We ran r2SCAN meta-GGA on V3Ru4Si (P4/mmm) and found that its volume is 13.1 Å³/atom.
When monoclinic tricobalt tetraselenide (ISPIN = 1) is calculated with r2SCAN+rVV10, the volume is 15.8 Å³/atom. Measurements on Co3Se4 (C2/m) find a volume of 16.29 Å³/atom (diffraction).
When Hg$_3$ZnTe$_4$ (I$\bar{4}$2m, #121) is calculated with r2SCAN+rVV10, the net moment is 0.00 μB/atom.
We ran r2SCAN+rVV10 on ZnAlSbTe (R3m) and found that its energy of formation is -0.37 eV/atom.
We ran diffusion Monte Carlo on cohesion (with LDA's fixed nodes, against r2SCAN) on anti-Ruddlesden–Popper Ca4As2O (I4/mmm) and found that its correction by diffusion Monte Carlo to the cohesive energy is -0.22 eV per atom.
We ran r2SCAN+rVV10 on a Cd$_4$ZnSe$_5$(510) slab (Cmc2$_1$, #36) and found that its surface energy is 0.44 J/m2.
We ran r2SCAN+rVV10 on cubic cesium tin chloride and found that its energy of formation is -1.70 eV/atom.
We ran r2SCAN meta-GGA on the (100) surface of B-Ta2O5 (C2/c) and found that its surface energy is 1.02 J/m2.
We ran G₀W₀@r2SCAN, before the exciton on low-temperature La$_2$WO$_6$ and found that its calculated band gap by G0W0, before the exciton is 5.17 eV.
When AgRh(SO4)2 (C2/m) is calculated with r2SCAN+rVV10, the energy of formation is -1.19 eV/atom.
When MnOs (Pm$\bar{3}$m, #221) (double counting: fixed, bands: r2scan, kelvin: 600) is calculated with r2SCAN+DMFT at 600 K with a fixed double counting, the magnetic ions' share of the states at the poorer edge of the gap by DMFT, taken as 0 if there is no gap or a wide band sets it is 0.00 % and the mean lasting moment of the Mn atoms by DMFT is 2.51 μB.
We ran r2SCAN+rVV10 on a Sr$_2$HfS$_4$(010) slab (Pbca, #61) and found that its surface energy is 0.63 J/m2.
We ran HSE06 hybrid DFT on Li$_2$S$_2$O$_7$ (Pnma, #62) and found that its calculated least direct gap is 7.86 eV.
We ran r2SCAN meta-GGA on V2CrCo3Ga2 (Pn-3m) and found that its bulk modulus is 193 GPa.
We ran r2SCAN meta-GGA on TlCrO$_3$ (Pnma, #62) and found that its volume is 11.1 Å³/atom.
When BaAgSeF (P4/nmm, #129) is calculated with r2SCAN meta-GGA, the shear modulus is 24 GPa and the Young's modulus is 63 GPa.